First-principles data

Compound	Space group	Method	Volume [Å³/atom]	observed
ScSI	Pmmn	PBE0	32.9	-
barium strontium titanium oxide Ba3Sr2Ti5O15	C2/m, monoclinic	PBEsol	12.2	-
Pb2NbO2(SeO3)2Cl	P2_1, monoclinic	r2SCAN+D3	16.4	volume 16.40 Å³/atom (293 K, diffraction)
Ba2V4Te3O18	C2/c, monoclinic	rev-vdW-DF2	15.1	volume 15.09 Å³/atom (293 K, diffraction)
Co2MnSn intermetallic	Fm-3m, cubic	MS2	12.9	volume 13.57 Å³/atom (diffraction)
orthorhombic Ni4B3	-	PBEsol	8.2	volume 8.36 Å³/atom (diffraction)
FeCr2O4	Fd-3m	PBEsol, at 300 K with vibrations, on the crystal relaxed again in that	10.2	volume 10.50 Å³/atom (diffraction)
NdPt2 intermetallic	Fd-3m, cubic	PET-OMat (a learned potential that was trained on PBE), at its own relaxed structure and not DFT's	19.8	volume 18.98 Å³/atom (diffraction)
VCo3 intermetallic	P6_3/mmc, hexagonal	revPBE+D3	10.4	VCo3 (P6/mmm): volume 11.21 Å³/atom (diffraction)
InCl3	C2/m	PET-OMATPES (a learned potential that was trained on r2SCAN), at its own relaxed structure and not DFT's	28.1	-
layered perovskite Sr2RuO4	-	optB88-vdW	13.8	volume 13.60 Å³/atom (diffraction)
cotunnite-type PbBr2	Pnma, orthorhombic	OFR2	29.9	volume 30.32 Å³/atom (diffraction)